Computed values

According to r2SCAN+U, NaCoTaO4 [P1] (remark: the magnetic order is undecided) has a net magnetic moment of 0.1 μB per atom. At the vdW-DF-cx level, KSbTeSe [P2_1/m] shows a density of 4.67 g/cm³ and an energy above competing phases of 36 meV/atom. At the r2SCAN meta-GGA level, copper chromium disulfide [R3m] shows a bulk modulus of 101 GPa. According to r2SCAN meta-GGA, LaB3C3 clathrate has a formation energy of -0.1 eV per atom. At the PBEsol+DMFT at 600 K with a fixed double counting, paramagnetic level, MnP-type vanadium arsenide (double counting: fixed, bands: pbesol, kelvin: 600) shows a paramagnet's gap by DMFT of 0.0 eV, a mass enhancement by DMFT of 1.36, an electronic heat capacity coefficient γ by DMFT, per formula unit of 2.4 mJ/(mol K²), a paramagnet's largest lasting local moment along one axis by DMFT of 0.25 μB and a largest instantaneous local moment along one axis by DMFT of 1.91 μB. When VAs (Pnma) is measured, the band gap is 0 eV (metallic, no gap). According to r2SCAN+U, Cr2O(SO4)2 [C2/c] has a computed band gap of 2.2 eV. At the r2SCAN meta-GGA level, Zr2Ge3 [I-4m2] shows a density of 7.19 g/cm³, an energy above competing phases of 10 meV/atom, a cohesive energy of 5.32 eV/atom and a states at Fermi level of 0.25 per eV per atom. At the r2SCAN meta-GGA level, W6Ge [P4/nmm] shows a formation energy of 0.1 eV per atom. According to HSE06 hybrid DFT, boron trioxide [Cc] has a computed band gap of 10.5 eV. Experimentally, B2O3 (amorphous) has an optical gap of 7.2 eV. At the r2SCAN+U+rVV10 level, CaInO(AsO4) [P-1] shows a net magnetic moment of 0.0 μB per atom. According to r2SCAN meta-GGA, Li2IrSe6 [P2_1/m] (spin-paired calculation) has a volume of 24 Å³ per atom. According to G0W0@r2SCAN, before the exciton, SrCaSi2F12 [P-42m] has a computed band gap by G0W0, before the exciton of 12.57 eV. According to r2SCAN meta-GGA, ZrSi3 [Cmcm] has a volume of 17 Å³ per atom. At the a study of an altermagnet's splitting in HSE06 (with r2SCAN+U's k-mesh correction) level, ZnFe2F8 [P-4] (remark: from a coarse k-mesh) shows a mean altermagnetic splitting in HSE06 of 0.044 eV. At the r2SCAN+rVV10 level, Ta3Se4 [Pnnm] shows a largest atomic moment of 0.56 μB, a magnetisation of 0.00 T, a size of the spin polarisation at Fermi level of 0.00 % and a lead of parallel spins over the best other order of -24 meV per magnetic atom. According to r2SCAN+rVV10, ZnGa2HfS6 [C2/c] has a net magnetic moment of 0.0 μB per atom.